First-principles data

According to GGA-PBEsol, Hf3AlB8 in P6/mmm has a formation energy of -0.78 eV per atom.

At the HSE level, ScInGaN3 in P3m1 (+0.75% (0001) biaxial strain) shows a calculated smallest direct gap of 2.952 eV.

At the HSE06@PBE level, wurtzite BP (at 2 GPa) shows a calculated band gap of 1.61 eV. Measurements on BP (adamantine, F-43m) at ambient pressure find a band gap of 2.0 eV (300 K).

According to LDA, SrPd5 in P6/mmm (on the lattice of SrAg5) has a density of states within about 0.2 eV of the Fermi level of 1.066 states/eV per atom.

At the SevenNet-0 (machine-learned potential) level, HfNbN2 in P-6m2 shows a volume of 11.5 Å³ per atom.

At the GGA-PBE level, ordered Sn0.5Ge0.25Si0.25 in P-4m2 (+1.2% (001) biaxial strain) shows a volume of 29.2 Å³ per atom.

According to PET-OMAD-S (machine-learned potential), MgO (+2% (111) biaxial strain) has a volume of 9.7 Å³ per atom. Measurements on unstrained MgO (Fm-3m) find a volume of 9.33 Å³/atom (298 K, diffraction).

At the PET-OMat-S (machine-learned potential) level, ordered Ga0.5Al0.5As in P-4m2 (lattice fixed to that of GaAlP2) shows a bulk modulus of 107 GPa.

According to PET-OMAD-S (machine-learned potential), ordered GaP0.5Sb0.5 in P-4m2 has a volume of 24.0 Å³ per atom.

At the GGA-PBEsol level, W2AlN in P63/mmc shows a lowest optical phonon at the zone centre (negative if imaginary) of 15.91 cm⁻¹.

According to MACE-MPA-0 (machine-learned potential), Zr2VN3 in P-3m1 has a volume of 11.1 Å³ per atom.

At the AM05 level, Ag shows a mean Fermi velocity of 14.14 10⁵ m/s, a Drude plasma energy (mean over directions) of 9.216 eV and a resistivity times mean free path, ρλ (mean over directions) of 8.346 10⁻¹⁶ Ω m². Measurements on it find a plasma energy of 9 eV (approximate, Drude plasma energy).

According to r2SCAN+rVV10, RuSiO4 in I41md (remark: doubtful: it includes the strain energy of another functional's geometry) has an energy of mixing from SiO2 and RuO2 in the P42/mnm structure of 88.20 meV/atom.

At the GGA-PBEsol level, CaMg2Sb2 in P-3m1 (-0.5% biaxial strain in the (0001) plane) shows a lattice constant a of 4.620 Å, a lattice constant c of 7.489 Å, a density of 3.986 g/cm³, a mean distance to the nearest neighbour of 2.911 Å, a shortest distance from Sb to its first shell of neighbours of 2.833 Å and a longest distance from Sb to its first shell of neighbours of 3.223 Å. Measurements on unstrained CaMg2Sb2 (Al2CaSi2 type, P-3m1) find a density of 3.95 g/cm³ (direct density measurement). Measurements on unstrained CaMg2Sb2 (P-3m1) find a = 4.649, c = 7.561 Å (polycrystal, powder X-ray diffraction).

At the LDA level, galena (PbS) in Fm-3m (+2.4% biaxial strain in the (001) plane) shows a volume of 25.6 Å³ per atom. In experiments on unstrained PbS (Fm-3m), the volume is 25.98 Å³/atom (200 K, diffraction).

According to PET-OMat-S+D3(BJ) (machine-learned potential), Al2PAs in P3m1 has a volume of 21.5 Å³ per atom.